First-principles data

1. (100)-oriented B3Sb2As surface (space group No. 44), 7.2 Å slab: r2SCAN ionization energy 5.12 eV
2. (100)-oriented RbKS3 surface (space group No. 36), 14.7 Å slab: r2SCAN ionization energy 4.79 eV
3. (11-20)-oriented In3Ga2P2As3 surface (space group No. 160), 6.2 Å slab: r2SCAN ionization energy 5.31 eV
4. (100)-oriented rutile-type SiO2 surface, 4.2 Å slab: PBEsol ionization energy 8.90 eV; vs experimental value: SiO2 (amorphous): ionisation energy = 9.4 eV
5. (11-20)-oriented CuInSe2 surface (space group No. 156), 4.1 Å slab: PBE ionization energy 5.00 eV; vs experimental value: CuInSe2 (I-42d): ionisation energy = 5.65 eV (single crystal, (011) face, photoelectron spectroscopy)
6. (11-20)-oriented MgZnO2 surface (space group No. 160), 6.5 Å slab: PBE ionization energy 5.52 eV
7. (110)-oriented HfSiO4 surface (space group No. 141), 7.0 Å slab: HSE06@PBE ionization energy 9.13 eV
8. Mg2CaCl6, ultrathin sheet: PBEsol ionization energy 8.21 eV
9. BiSbTe3 (space group Cm), sheet, 1 layer: PBEsol+D3 ionization energy 4.98 eV
10. (110)-oriented B1 MgO surface, 8.9 Å slab: r2SCAN ionization energy 4.84 eV; vs experimental value: MgO (Fm-3m): ionisation energy = 6.7 eV (MIES)
11. Sc2AlN3, (10-10) film, about 8 Å thick ({211} on the underlying cubic axes), with Lu for the outermost Sc: RPBE ionization energy 3.25 eV
12. (010)-oriented TaVO5 surface (space group No. 11), 3.7 Å slab: PBE ionization energy 6.95 eV
13. (010)-oriented SiGe2N4 surface (space group No. 11), 7.6 Å slab: PBEsol ionization energy 5.94 eV
14. (110)-oriented rocksalt PbSe surface (space group No. 225), 19.8 Å slab: PBEsol ionization energy 4.46 eV
15. Sc2Te3, ultrathin sheet: vdW-DF-cx ionization energy 5.28 eV
16. (001)-oriented wolframite InTaO4 surface (space group No. 13), 5.2 Å slab: optB88-vdW ionization energy 6.90 eV